Simulation summary

| Compound | Space group | Case | experiment | Method | Remark | Result |
|---|---|---|---|---|---|---|
| ordered Ge0.75Si0.25 | P3m1 | substitutional Al impurity at the Si site (Al(Si)) (site 2 of 2), 1 in 8 | - | PET-OMat-S (machine-learned potential) | - | substitution energy 0.21 eV |
| B2 AlRu | - | (110) surface, 4.2 Å film | - | DFT-PBEsol | - | E_surf 2.68 J m⁻² |
| intermetallic NiCu3 | Pmmm | (110) surface, 6.2 Å film | - | DFT (r2SCAN) | doubtful | density of states within about 0.2 eV of the Fermi energy 0.463 states/eV per atom |
| cobalt carbide Co2C | Pnnm | (001) surface, 7.1 Å film | - | DFT (LDA) | - | work function φ 5.52 eV |
| orthorhombic GeSe | - | sheet, 4 layers | GeSe (orthorhombic (GeS-type, Pnma)): ionisation energy = 5.47 eV (photoemission) | DFT (LDA) | - | ionization energy 4.75 eV |
| pyrite-type PdSb2 | - | - | a = 6.452 Å (pyrite type), density = 8.625 g/cm³ (pyrite, 298 K) | DFT-PBE | - | cell parameter a 6.562 Å; volumetric mass density 8.224 g cm⁻³; mean nearest-neighbour distance 2.717 Å; minimum atomic pair distance r_min 2.717 Å |
| intermetallic PtCu4 | R-3m | - | - | DFT (LDA) | - | density of states within about 0.2 eV of the Fermi energy 0.320 states/eV per atom; Voigt–Reuss–Hill shear modulus 82.19 GPa; Young's modulus (Voigt–Reuss–Hill average) 218.2 GPa; second-order elastic constant C11 371.8 GPa; second-order elastic constant C12 150.2 GPa; second-order elastic constant C13 130.6 GPa |
| CO2 | - | (0001) film, about 8 Å thick, with Se for the outermost O | - | PBE+D3(BJ) | - | E_vac − E_CBM 3.17 eV |
| intermetallic Ta3CoW2Mo3 | R3 | - | - | DFT-PBEsol | doubtful: it includes the strain energy of another functional's geometry | formation energy from the elements 0.03 eV atom⁻¹ |
| FeB-type TiSi | Pnma | (010) surface, 7.3 Å film | - | DFT (LDA) | - | work function φ 4.20 eV |
| InAl2PAs2 | Imm2 | (100) surface, 6.1 Å film | - | hybrid DFT (HSE06) | - | E_vac − E_CBM 4.68 eV |
| zinc aluminum sulfide Zn3Al2S6 | R3 | substitutional As impurity at the S site (As(S)) (site 3 of 4), 1 in 18 | - | DFT (r2SCAN) | - | cell parameter a 6.625 Å; c 18.26 Å; average distance from the dopant site to its 3 nearest neighbors 2.342 Å; relative change in mean atomic volume 1.657 % |
| PtSnSSe3 | P3m1 | neutral vacancy on the Pt sublattice (V(Pt)), 24-atom cell, from the pure elements | - | DFT (r2SCAN) | doubtful: it includes the strain energy of another functional's geometry | defect formation energy 3.66 eV |
| MgPb2SeTe2 | I4mm | (110) surface, 12.6 Å film | - | DFT (r2SCAN) | - | E_vac − E_CBM 3.69 eV |
| intermetallic Fe5PtNi4 | P2/m | - | - | DFT-PBE | - | cell parameter a 4.447 Å; unit-cell parameter b 2.579 Å; c 10.52 Å; conventional-cell β 98.45 ° |
| hafnium molybdenum silicide HfMo2Si6 | C222 | (001) surface, 19.5 Å film | - | rev-vdW-DF2 | - | density of states within about 0.2 eV of the Fermi energy 0.369 states/eV per atom |